Simulation summary

| Crystal | Symmetry | Theory | Remark | Result | observed |
|---|---|---|---|---|---|
| Cu<sub>6</sub>InSr<sub>12</sub> | Im-3, #204 | r2SCAN | - | position of the reflectivity dip 420 nm; minimum reflectance of the dip 43 % | - |
| MnVF5 | C2/c | HSE06 | - | calculated bandgap energy 3.5 eV | - |
| FeMn<sub>2</sub>O<sub>24</sub>P<sub>6</sub>Ti<sub>3</sub> | R3, #146 | r2SCAN+U shifted to the HSE06 gap | - | long-wavelength refractive index 1.91; high-frequency dielectric constant 3.63; n(589 nm) 1.88; long-wavelength birefringence 0.131; optical birefringence at 589 nm 0.033; direct optical absorption onset E<sub>onset</sub> at 1 μm⁻¹ 1.10 eV | - |
| NaRbS<sub>3</sub>Si | P-1, #2 | r2SCAN+rVV10 | - | m<sub>e</sub>* (DOS) 2.5 mₑ; 300 K effective density of conduction-band states N<sub>C</sub> 9.7e+19 cm^-3; energy distance from the lowest conduction band to the next 0.67 eV; effective hole mass 6.6 mₑ; DOS effective mass m*<sub>DOS</sub> (holes) 6.9 mₑ; effective density of states in the valence band at 300 K 4.5e+20 cm^-3 | - |
| C<sub>18</sub>H<sub>12</sub>CuS<sub>12</sub> | P-1, #2 | HSE06 | - | size of the largest magnetic moment inside any copper atomic sphere 0.47 μ_B | - |
| BaCoIrP<sub>2</sub> | I-4m2, #119 | r2SCAN | - | bare conduction-electron plasma energy E<sub>p</sub> 4.07 eV; lowest unscreened intraband plasma energy over electric-field directions 3.71 eV; lowest-energy plasmon 13.47 eV; plasmonic quality factor −ε<sub>1</sub>/ε<sub>2</sub> at 633 nm 0.01; solar absorptance of an opaque sample 52 %; T<sub>vis</sub> of a 10 nm film 42 % | - |
| DyRh2Ge2 | I4/mmm | r2SCAN | - | rigidity modulus 71.7 GPa; Young modulus 185 GPa; Poisson ratio 0.29; mass per unit volume 9.85 g/cm^3; hydrostatic bulk modulus 148 GPa; universal anisotropy factor A<sub>U</sub> 0.19 | - |
| BaCrF<sub>8</sub>Sn<sub>2</sub> | P-1, #2 | r2SCAN+U+rVV10 | - | total magnetic moment per atom 0.0 μ_B/atom | - |
| Ca<sub>2</sub>GaNi<sub>2</sub> | Immm, #71 | r2SCAN | - | calculated bandgap energy 0.0 eV | - |
| CsDySiS4 | P212121 | r2SCAN+rVV10 | - | volume per atom 26 A^3/atom | volume = 26.71 Å³/atom (diffraction) |
| rubidium potassium indium fluoride (Rb<sub>2</sub>KInF<sub>6</sub>) | Fm-3m | r2SCAN | - | ΔE<sub>hull</sub> 15 meV atom⁻¹; cohesive energy per atom 3.98 eV/atom; mass per unit volume 3.84 g/cm^3 | - |
| Hf<sub>3</sub>MnSn<sub>2</sub>Zr<sub>3</sub> | P-62m, #189 | r2SCAN | - | total magnetic moment per atom 0.0 μ_B/atom | - |
| AlCuNiZr | P6<sub>3</sub>mc, #186 | r2SCAN | - | Drude plasma frequency 2.98 eV; root-mean-square Fermi velocity 3.18 ×10⁵ m/s; resistivity–mean free path product (ρλ) 19.6 ×10⁻¹⁶ Ω m²; lowest plasma frequency ω<sub>p</sub> 2.03 eV; max. plasma freq. 3.35 eV; figure of merit ρλ along the optimal transport axis 16.0 ×10⁻¹⁶ Ω m² | - |
| AsH<sub>2</sub>O<sub>4</sub>Rb | Fdd2, #43 | r2SCAN | - | rubidium electric field gradient (V<sub>zz</sub>) 1.83 ×10²¹ V/m²; asymmetry parameter of the electric field gradient at Rb 0.84; absolute value of the nuclear quadrupole coupling constant of rubidium 5.92 MHz; highest pure quadrupole resonance frequency of rubidium 3.29 MHz; hydrogen electric field gradient (V<sub>zz</sub>) 1.95 ×10²¹ V/m²; asymmetry parameter of the electric field gradient at H 0.14 | - |
| Ir<sub>6</sub>RuTi | P4/mmm, #123 | r2SCAN | - | interband imaginary permittivity ε″ at 3 eV 27; interband imaginary permittivity ε″ at 5 eV 8.9 | - |
| O<sub>4</sub>SnZn<sub>2</sub> | Cmmm, #65 | r2SCAN | - | energy separation between the two highest valence bands 0.59 eV | - |
| Mn<sub>3</sub>S<sub>4</sub> | P-1, #2 | HSE06 | - | calculated lowest direct bandgap 0.73 eV | - |
| Cu<sub>4</sub>InSb | F-43m, #216 | r2SCAN | metallic, and in good metals electrons carry most of the heat | B/G 4.30; P-wave velocity V<sub>P</sub> 4.01 km s⁻¹; v<sub>t</sub> 1.69 km s⁻¹; average speed of sound 1.91 km s⁻¹; T<sub>Debye</sub> 229 K; minimum lattice thermal conductivity 0.67 W/m-K | - |
| InLaTe<sub>2</sub> | R3m, #160 | r2SCAN+rVV10 | - | electron band mass 0.64 mₑ | - |
| Pd<sub>3</sub>SnSr | Imma, #74 | r2SCAN | - | nearest-neighbour Pd–Sn distance 2.63 angstrom; nearest-neighbour Sr–Pd distance 3.28 angstrom | - |
| Cl<sub>3</sub>KTl<sub>2</sub> | Immm, #71 | r2SCAN+rVV10 | - | potassium electric field gradient (V<sub>zz</sub>) 0.43 ×10²¹ V/m²; asymmetry parameter of the electric field gradient at K 0.57; absolute value of the nuclear quadrupole coupling constant of potassium 0.629 MHz; highest pure quadrupole resonance frequency of potassium 0.332 MHz; thallium electric field gradient (V<sub>zz</sub>) -1.99 ×10²¹ V/m²; asymmetry parameter of the electric field gradient at Tl 0.75 | - |
| Au<sub>3</sub>CuY<sub>4</sub> | Pmm2, #25 | r2SCAN | - | Bader volume averaged over Y sites 16.5 Å3; Bader volume averaged over Cu sites 25.7 Å3; Bader volume averaged over Au sites 31.6 Å3 | - |
| La2Ir4Sn3Sb | P-4m2 | r2SCAN | - | Sn 5s PDOS per atom integrated over occupied states 1.3; occupied Sn 5s band center relative to the Fermi level -8.17 eV; Sn 5p PDOS per atom integrated over occupied states 2.6; occupied Sn 5p band center relative to the Fermi level -3.56 eV; Sb 5s PDOS per atom integrated over occupied states 1.5; occupied Sb 5s band center relative to the Fermi level -10.41 eV | - |
| CuNi2Te3 | P21/m | r2SCAN+rVV10 | - | Cu 3d PDOS at E<sub>F</sub> (states/eV/Cu atom) 0.16; Ni 3d PDOS at E<sub>F</sub> (states/eV/Ni atom) 0.64; Te 5s PDOS at E<sub>F</sub> (states/eV/Te atom) 0.015; Te 5p PDOS at E<sub>F</sub> (states/eV/Te atom) 0.51 | - |
| BaCa<sub>2</sub>Mg<sub>2</sub>Sn<sub>2</sub> | R-3m, #166 | r2SCAN | - | interband imaginary permittivity ε″ at 0.5 eV 2.3; interband imaginary permittivity ε″ at 0.75 eV 7.6; interband imaginary permittivity ε″ at 1 eV 12; interband imaginary permittivity ε″ at 1.25 eV 11; interband imaginary permittivity ε″ at 1.5 eV 13; interband imaginary permittivity ε″ at 2 eV 20 | - |
| C<sub>12</sub>H<sub>12</sub>MnN<sub>10</sub>O<sub>2</sub>S<sub>2</sub> | P2<sub>1</sub>/c, #14 | r2SCAN+rVV10 | - | N 2p PDOS per atom integrated over occupied states 3.1; N 2p-band center vs. VBM (occupied states) -5.38 eV; H 1s PDOS per atom integrated over occupied states 0.5; H 1s-band center vs. VBM (occupied states) -7.84 eV; S 3p PDOS per atom integrated over occupied states 4.4; S 3p-band center vs. VBM (occupied states) -2.62 eV | - |
| Al<sub>2</sub>MgSc<sub>4</sub>Zn | R-3m, #166 | r2SCAN | - | Sc 3d PDOS at E<sub>F</sub> (states/eV/Sc atom) 1.04; Zn 3d PDOS at E<sub>F</sub> (states/eV/Zn atom) 0.021; Al 3p PDOS at E<sub>F</sub> (states/eV/Al atom) 0.077 | - |
| CoNiP | Pnma | r2SCAN | - | DOS at E<sub>F</sub> 0.31 per eV per atom | - |
| Al<sub>3</sub>C<sub>8</sub>V<sub>12</sub> | P6<sub>3</sub>/mcm, #193 | r2SCAN | - | E<sub>form</sub> -0.6 eV/atom | - |
| BaGe<sub>2</sub>InS<sub>6</sub> | C2/c, #15 | r2SCAN+rVV10 | - | barium electric field gradient (V<sub>zz</sub>) 9.13 ×10²¹ V/m²; asymmetry parameter of the electric field gradient at Ba 0.42; absolute value of the nuclear quadrupole coupling constant of barium 52.1 MHz; highest pure quadrupole resonance frequency of barium 26.8 MHz; indium electric field gradient (V<sub>zz</sub>) -4.39 ×10²¹ V/m²; asymmetry parameter of the electric field gradient at In 0.56 | - |
| N<sub>4</sub>PdSr<sub>8</sub> | R-3m, #166 | HSE06 | - | calculated bandgap energy 0.0 eV | - |
| Cd<sub>2</sub>F<sub>9</sub>SrTl<sub>3</sub> | P-3m1, #164 | HSE06 | - | calculated lowest direct bandgap 5.43 eV; calculated SOC-corrected band gap 5.20 eV; calculated SOC-corrected minimum direct gap 5.26 eV | - |